First-principles data

compound; space group; system; functional; remark; result; observed
Si₅GeN₈; No. 6; under biaxial strain of +1.5% in the (001) plane; GFN1-xTB (tight binding); -; "hole mass (harmonic mean over directions) 1.834 m_e; energy relative to the unstrained cell 5.113 meV/atom; mean in-plane stress, positive in tension 4.662 GPa"; -
TiZrBa₂O₆; No. 99; under biaxial strain of -1.5% in the (001) plane; PBEsol; -; "energy relative to the unstrained cell 7.053 meV/atom; mean in-plane stress, positive in tension -5.340 GPa"; -
NiLiO₆Cl; No. 149; under biaxial strain of -1% in the (11-20) plane; PET-MAD-S 1.6 (machine-learned potential); -; volume 9.3 Å³ per atom; -
SnGe₂Si₃N₈; No. 6; -; HSE06@PBE; -; calculated smallest direct gap 3.747 eV; -
MgGeN₂; No. 160; under biaxial strain of +1.5% in the (0001) plane; r2SCAN; -; "energy relative to the unstrained cell 5.373 meV/atom; mean in-plane stress, positive in tension 4.952 GPa"; -
Sc₃InO₆; No. 146; -; PET-OMAD-S+D3(BJ) (machine-learned potential); -; volume 11.6 Å³ per atom; -
PbV₂Ge; No. 47; -; PET-OMat-S (machine-learned potential); -; lowest optical phonon at the zone centre (negative if imaginary) -115.5 cm⁻¹; -
BiLiCl₄; -; freestanding sheet; RPBE+D3; -; calculated smallest direct gap 3.216 eV; -
WMoO₆; No. 38; +1.6% biaxial strain in (001), no Poisson relaxation; PBEsol; -; "mean distance to the nearest neighbour 1.797 Å; shortest distance from Mo to its first shell of neighbours 1.739 Å; longest distance from Mo to its first shell of neighbours 1.910 Å"; -
Ta3W5; Pmmm; -; r2SCAN; -; "density 18.28 g/cm³; mean distance to the nearest neighbour 2.767 Å; lattice constant a 3.211 Å; lattice constant b 4.529 Å; lattice constant c 9.134 Å; mean distance from the W site to its 8 nearest neighbours 2.780 Å"; -
CdAl2Se2Te2; Ama2; C2 order with 50% unlike pairs; PET-OMAD-S (machine-learned potential); -; volume 28.6 Å³ per atom; -
AlGa₂InO₆; No. 8; -; PBEsol+D3(BJ); -; calculated band gap 2.06 eV; -
α-quartz SiO2; P3221; -1.5% uniaxial strain along [1-100]; PET-OMAD-S (machine-learned potential); -; "energy relative to the unstrained cell 0.634 meV/atom; uniaxial stress, positive in tension -1.023 GPa"; -
BiAlPd₆; No. 123; -1% [001] uniaxial strain; PBEsol; -; volume 15.5 Å³ per atom; -
ZrGeH₂; No. 25; -; PBE; -; volume 12.9 Å³ per atom; -
LaSc2In2N5; R3m; -; PBE; -; "density 6.536 g/cm³; mean distance to the nearest neighbour 2.338 Å; lattice constant a 3.383 Å; lattice constant c 40.65 Å; mean distance from the La site to its 6 nearest neighbours 2.517 Å"; -
Ga₂NP; No. 156; -; PBE; -; formation energy -0.18 eV per atom; -
Mo₂W₂S₃Se₅; No. 156; under biaxial strain of -2% in the (0001) plane; GLLB-SC; -; hole mass (harmonic mean over directions) 1.251 m_e; -
TiCu₄S₄; No. 121; under biaxial strain of -3% in the (001) plane; LDA; -; calculated band gap 1.40 eV; -
NbWSe₄; No. 187; -; optB88-vdW; -; volume 22.4 Å³ per atom; -
Ga5Al3N8; P3m1; -0.5% uniaxial strain along [1-100]; PET-MAD-S 1.6 (machine-learned potential); -; "energy relative to the unstrained cell 0.234 meV/atom; uniaxial stress, positive in tension -1.451 GPa"; -
In3NPAs; Cm; +1.6% uniaxial strain along [001]; PBE; -; "energy relative to the unstrained cell 0.946 meV/atom; uniaxial stress, positive in tension 0.856 GPa"; -
wurtzite InAs; P63mc; -; LDA; -; lowest optical phonon at the zone centre (negative if imaginary) 38.75 cm⁻¹; -
Al₂YScO₆; No. 155; -; PBEsol; -; mean electron effective mass 3.03 electron masses; -
AlScN₂; No. 166; under biaxial strain of +1% in the (0001) plane; LDA; -; "lattice constant a 3.032 Å; lattice constant c 29.24 Å; density 4.278 g/cm³; mean distance to the nearest neighbour 2.118 Å; shortest distance from N to its first shell of neighbours 2.074 Å; longest distance from N to its first shell of neighbours 2.184 Å"; -
GaInN₂; No. 160; -; PBEsol+D3(BJ); doubtful: the gap is so narrow that the bands may be crossed or inverted; calculated band gap 0.08 eV; In0.5Ga0.5N (alloy, wurtzite, P63mc): band gap 1.75 eV (film, 295 K, optical absorption)
PtFe₂Ru; No. 123; -1.6% [110] uniaxial strain; PBEsol; -; "density of states within about 0.4 eV of the Fermi level 1.083 states/eV per atom; largest spin moment on one atom 2.444 μB; energy relative to the unstrained cell 3.360 meV/atom; uniaxial stress, positive in tension -5.048 GPa"; -
ZnSn₂CaO₄; No. 107; under biaxial strain of -1% in the (001) plane; PBE+D3(BJ); -; "lattice constant a 5.502 Å; lattice constant c 9.246 Å; density 4.827 g/cm³; mean distance to the nearest neighbour 2.083 Å; shortest distance from Zn to its first shell of neighbours 1.998 Å; longest distance from Zn to its first shell of neighbours 1.998 Å"; -
ZnBe₃S₃Se; No. 160; -; PET-OMat-S (machine-learned potential); without LO-TO splitting; highest zone-center phonon frequency 605 cm⁻¹; -
TiN; P63/mmc; -; GFN1-xTB (tight binding); -; volume 9.8 Å³ per atom; TiN (Fm-3m): volume 9.49 Å³/atom (diffraction)
AlZrN2; P-3m1; -; PET-OMat-S (machine-learned potential); -; bulk modulus 222 GPa; -
WSSe; -; freestanding sheet, in-plane strain: -0.8%, biaxial; PBEsol; -; "mean distance to the nearest neighbour 2.439 Å; height between the outermost atoms 3.263 Å; shortest distance from S to its first shell of neighbours 2.400 Å; longest distance from S to its first shell of neighbours 2.400 Å"; -